We ran r2SCAN+D4 on CdI2-type Te2Zr and found that its flat-surface absorptance averaged over the solar spectrum is 58 %, its plasmonic figure of merit −ε′/ε″ at 633 nm is 0.26, its power reflection coefficient at 633 nm is 49 % and its reflectance difference between polarizations at 633 nm is 32 points.
When AcN (space group P63mc) is calculated with DFT (r2SCAN), the optical dielectric constant is 6.32, the frequency of the lowest-lying optic mode at the zone centre is 65 1/cm, the highest Γ-point phonon frequency including LO–TO splitting is 495 1/cm and the average frequency of the IR-active modes is 322 1/cm.
In the lab, MnSi (P213) shows a saturation moment per atom of 0.2 μB (magnetization measurement). When MnSi (space group P4/mmm) is calculated with DFT (r2SCAN), the net magnetization is 0.00 μ_B/atom.
We ran DFT (r2SCAN) on the (001) surface of Y3Ta3NiOsIr4Sb6 (space group Pmm2) (no spin) (remark: may be polar) and found that its surface formation energy is 1.78 J m-2.
When D019 Co3Pt (space group P63/mmc) is calculated with DFT (r2SCAN), the density is 12.88 g/cc, the energy above the lowest-energy combination of other phases is -49 meV atom⁻¹, the crystal binding energy relative to isolated atoms is 5.08 eV/atom and the electronic density of states at the Fermi level N(E_F) is 0.49 per eV per atom.
We ran r2SCAN, at 300 K with vibrations on pyrochlore O7Pt2Y2 and found that its phonon-corrected volume V at 300 K from the r2SCAN meta-GGA is 12.12 Å^3/atom.
When a (211)-oriented C15 LaMg2 surface (space group Fd-3m) is calculated with DFT (r2SCAN), the surface formation energy is 0.90 J m-2.
When AcGaO6SrTi (space group F-43m) (gap: own, wavelength: 266, thickness: 500) is calculated with r2SCAN with independent particles and PBE0's gap, where absorption reaches 1 per μm (remark: by direct transitions alone, 0.09 eV above the indirect gap), the optical absorption edge taken at α = 1 μm⁻¹ is 5.71 eV.
When Ga (C2/c) is measured, the electron–phonon coupling constant is 0.97 (by tunnelling). We ran linear response in r2SCAN on beta-Ga (remark: relaxed again into space group Cmcm) and found that its electron-phonon coupling constant is 1.03.
When Al2Ga2GeO8 (space group C2/m) is calculated with hybrid DFT (HSE06), the theoretical direct gap E_g^dir is 5.03 eV.
We ran strained cells' stresses (r2SCAN+rVV10) on Ge3NaP3 (space group Pmc21) (temperature: 300, bands: hse06, carriers: holes, doping: 19) and found that its AMSET input longitudinal modulus is 59 GPa.
We ran Boltzmann equation in r2SCAN on Cd2Cs2HgSTe3 (space group C2) (temperature: 300) and found that its lattice thermal conductivity (κ_xx + κ_yy + κ_zz)/3 at 300 K in r2SCAN is 0.28 W/mK, its smallest principal value of the lattice thermal conductivity tensor at 300 K from the Boltzmann transport equation with r²SCAN is 0.21 W/mK, its r2SCAN Boltzmann-transport lattice thermal conductivity anisotropy (highest/lowest direction) at 300 K is 1.68, its mean phonon Γ/ω at 300 K (r2SCAN BTE) is 7.06 % and its wave-like tunneling fraction of the lattice thermal conductivity at 300 K from the Boltzmann transport equation with r2SCAN is 41.06 %.